rutile MgF2 in P4_2/mnm, -3.6% biaxial strain in the (001) plane; GW (G0W0@LDA); computed direct gap Eg,dir: 12.02 eV [lab value: unstrained MgF2 (P42/mnm): band gap = 12.4 eV (reflectance)]
orthorhombic TiSiO4 in Cmmm; DFT (PBEsol); mh* (harmonic average over directions): 1.766 m_0; polycrystalline shear modulus in the Voigt-Reuss-Hill approximation: 149.7 GPa; isotropic Young's modulus in the Voigt–Reuss–Hill (VRH) scheme: 375.9 GPa
trigonal Hf2NbN3 in P-3m1, +4.5% uniaxial strain along [0001]; DFT (PBE); average volume per atom: 12 Å³/atom
delafossite CuAlO2 in R-3m; PBE+D3(BJ); static dielectric constant κ: 10 [lab value: static permittivity = 9.3 (single crystal, in the basal plane, infrared reflectance and fringe fit)]
trigonal LuYO3 in P3m1, +2% biaxial strain in the (0001) plane, other dimensions held; GW (G0W0@PBE) (remark: doubtful: the result may have an error that comes from the set-up or the analysis); computed band gap Eg: 4.6 eV
3R-CuRhO2, -1.6% uniaxial strain along [1-100]; DFT (r2SCAN); mean ε_trans: 0.449 %
CdSnSb2 in P3m1; vdW-DF-C09; average volume per atom: 35 Å³/atom
SrCo2 in Fd-3m, on the lattice of SrRh2; DFT (r2SCAN) (remark: without LO-TO splitting); top zone-centre optical mode: 187 cm⁻¹
monoclinic PtIr3GeSi3 in Pm, +0.8% uniaxial strain along [010]; MACE-MPA-0 (machine-learned potential); average volume per atom: 15 Å³/atom
GaAlNP in P3m1, -3% uniaxial strain along [11-20], other dimensions held; DFT (PBEsol) (remark: without LO-TO splitting); top zone-centre optical mode: 674 cm⁻¹
B2 CaTl; DFT (PBEsol); mean NN distance: 3.311 Å; length of lattice vector a: 3.823 Å; mean bond length between the Tl site and its 8 nearest neighbours: 3.311 Å [lab value: a = 3.855 Å (CsCl type)]
monoclinic ordered CdS0.5Se0.5 in Cm; PET-OMAD-S (machine-learned potential); formation energy per atom: -0.6 eV per atom
hexagonal GeO2, +2% biaxial strain in the (10-10) plane, other dimensions held; HSE06@PBE; computed direct gap Eg,dir: 5.034 eV [lab value: unstrained GeO2 (hexagonal, quartz type, P3121): band gap = 6.6 eV]
VN in P63/mmc; DFT (PBE); average volume per atom: 9 Å³/atom [lab value: VN (Fm-3m): volume = 8.79 Å³/atom (diffraction)]
tetragonal ordered InP0.5As0.5 in I-42d, +1% uniaxial strain along [001]; DFT (PBEsol); energy relative to the unstrained structure: 0.440 meV per atom; tension-positive uniaxial stress: 0.531 GPa
tetragonal Ba2ZrPbO6 in P4/mmm; vdW-DF-cx; average volume per atom: 15 Å³/atom
monoclinic ordered Sc0.6Al0.4N in C2/m, +1.5% uniaxial strain along [100]; DFT-LDA; computed direct gap Eg,dir: 1.294 eV
cubic Mn2AgO4 in Fd-3m; PBE+U; computed Eg sampled on the k-grid (possibly larger than the full-zone gap, set to 0 when less than 0.1 eV): 0.00 eV
triclinic AuIn2Sb2 in P-1, +1.5% biaxial strain in the (001) plane; PET-OMAD-S (machine-learned potential); average volume per atom: 25 Å³/atom
TiBiFe2O6 in R3; PET-OMat-S (machine-learned potential) (remark: not the ground state); K0: 139 GPa
tetragonal MnCoNi6 in P4/mmm; MEAM (force field); polycrystalline shear modulus in the Voigt-Reuss-Hill approximation: 81.88 GPa; isotropic Young's modulus in the Voigt–Reuss–Hill (VRH) scheme: 214.2 GPa; single-crystal elastic constant C11: 255.8 GPa; single-crystal elastic constant C12: 150.1 GPa; single-crystal elastic constant C13: 151.2 GPa; single-crystal elastic constant C33: 255.2 GPa
tetragonal SbFeO3 in P4mm; rSCAN (remark: not the ground state); highest spin magnetic moment among all atomic sites: 4.007 μB
ordered Mo0.25W0.75Se2, 2D slab, +2% biaxial strain in its plane; SevenNet-l3i5 (machine-learned potential); energy relative to the unstrained structure: 10.56 meV per atom; mean in-plane stress (σxx + σyy)/2 (negative in compression): 2.552 N/m
cubic Ba2BiNbO6 in Fm-3m; hybrid DFT (HSE06); computed direct gap Eg,dir: 3.272 eV [lab value: Ba2BiNbO6 (double perovskite, R-3): smallest direct gap = 3.24 eV (film, UV-vis transmission and reflection)]